Simulation summary

We ran PET-MAD-S 1.6 (machine-learned potential) on As2PbS4 (#62) (under uniaxial strain of -1.5% in the [001] direction) and found that its cell volume per atom is 24 Å^3/atom. When unstrained As2PbS4 (Pnma) is measured, the volume is 23.16 Å³/atom (diffraction). When GeSc2Se2Te2 (#119) ((001) biaxial strain, ε = -2.4%) is calculated with PBE, the cell volume per atom is 25 Å^3/atom. When NbO8Ti2W (#8) is calculated with r2SCAN, the cell volume per atom is 12 Å^3/atom. We ran SevenNet-l3i5 (machine-learned potential) on LaRbS6Ti2 (#123) and found that its cell volume per atom is 22 Å^3/atom. When GeO4Sn3 (#8) is calculated with LDA, the cell volume per atom is 16 Å^3/atom. We ran PET-OMat-S (machine-learned potential) on IrMn6N2Pt (#123) and found that its cell volume per atom is 12 Å^3/atom. We ran PBEsol on Hf2Se6Zr (#71) and found that its cell volume per atom is 22 Å^3/atom. We ran PBEsol on Al2BiO6Y (#121) (P = 4 GPa) and found that its cell volume per atom is 10 Å^3/atom. When Hf4O15Pb5Zr (#35) ((001) biaxial strain, ε = -1%) is calculated with PBE, the cell volume per atom is 15 Å^3/atom. We ran Tersoff (force field) on wurtzite SiGe (P63mc) (-1% uniaxial strain along [1-100]) and found that its cell volume per atom is 21 Å^3/atom. When C6GeSi5 (#156) ((0001) biaxial strain, ε = -3%) is calculated with GFN1-xTB (tight binding), the cell volume per atom is 11 Å^3/atom. We ran PBE+D3(BJ) on zirconium trisulphide (ZrS3) (#11) and found that its cell volume per atom is 20 Å^3/atom. When HfCoSi2 (Pmmm) is calculated with PBEsol, the cell volume per atom is 14 Å^3/atom. When gadolinium oxyselenide (Gd2O2Se) (#164) (under uniaxial strain of +1.5% in the [0001] direction) is calculated with PBEsol, the cell volume per atom is 18 Å^3/atom. Experimentally, unstrained Gd2O2Se (P-3m1) has a volume of 17.81 Å³/atom (diffraction). When Al3N4Sc (#221) (P = 12 GPa) is calculated with PW91, the cell volume per atom is 9 Å^3/atom. We ran rVV10 on S10Sn4Ta (#164) (under uniaxial strain of -0.8% in the [1-100] direction) and found that its cell volume per atom is 23 Å^3/atom. We ran PET-OMat-S (machine-learned potential) on GeIrPtSi (#99) and found that its cell volume per atom is 15 Å^3/atom. When AlInSb2 (#156) ((0001) biaxial strain, ε = +2.4%) is calculated with PBE, the cell volume per atom is 34 Å^3/atom. We ran LDA on titanium disulphide (TiS2) (#164) ((0001) biaxial strain, ε = +1.2%) and found that its cell volume per atom is 18 Å^3/atom. When unstrained TiS2 (P-3m1) is measured, the volume is 18.96 Å³/atom (diffraction). We ran PBE on MnNi2Pt (#25) ((010) biaxial strain, ε = -0.8%) and found that its cell volume per atom is 13 Å^3/atom. We ran WC on AlCu2Ni (#216) and found that its cell volume per atom is 12 Å^3/atom. When L12 Ni3Fe (Pm-3m) (+1.6% biaxial strain in the (110) plane) is calculated with SevenNet-l3i5 (machine-learned potential), the cell volume per atom is 11 Å^3/atom. When unstrained Ni3Fe (Pm-3m) is measured, the volume is 11.14 Å³/atom (diffraction). We ran RPBE on rock-salt YN (Fm-3m) (-1.6% uniaxial strain along [110]) and found that its cell volume per atom is 15 Å^3/atom. Experiment gives unstrained YN (Fm-3m) a volume of 14.65 Å³/atom (diffraction). We ran LDA on NaGaOTe (R3m) (at 2 GPa) and found that its cell volume per atom is 17 Å^3/atom. When Cd4SSeTe2 (#156) ((0001) biaxial strain, ε = +0.75%) is calculated with MACE-MPA-0 (machine-learned potential), the cell volume per atom is 33 Å^3/atom. We ran PBE+D3 on lanthanum oxide chloride (LaOCl) (#129) and found that its cell volume per atom is 20 Å^3/atom. In the lab, LaOCl (P4/nmm) shows a volume of 19.47 Å³/atom (293 K, diffraction). We ran PBEsol on CsCl-type ruthenium monosilicide and found that its cell volume per atom is 12 Å^3/atom. When Cd2Mg2O7Zn3 (#160) ((0001) biaxial strain, ε = +2.4%) is calculated with PBE, the cell volume per atom is 14 Å^3/atom. When AlGa2InP4 (#6) is calculated with PBEsol, the cell volume per atom is 22 Å^3/atom. When InN2Sc (#166) ((10-10) biaxial strain, ε = +3%) is calculated with PBEsol, the cell volume per atom is 12 Å^3/atom. We ran PBE on PbFe2ZrO6 (R3) and found that its cell volume per atom is 12 Å^3/atom. We ran PET-OMat-S (machine-learned potential) on Cd3Pr (#166) ((0001) biaxial strain, ε = +2%) and found that its cell volume per atom is 26 Å^3/atom.